DFT results

1. BeAu2GeO4 in No. 82: DFT (PBEsol) (remark: without LO-TO splitting) highest zone-center phonon 770 cm⁻¹
2. CFN in Imm2: HSE03 calculated band gap 7.29 eV
3. C4H8N10O8 in No. 2: r2SCAN+D3(BJ) volume 9.5 Å³ per atom; vs observed: volume 9.79 Å³/atom (296 K, diffraction)
4. Zr6CrAs2 in P-62m, at 10 GPa: DFT-LDA density of states within about 0.2 eV of the Fermi level 0.781 states/eV per atom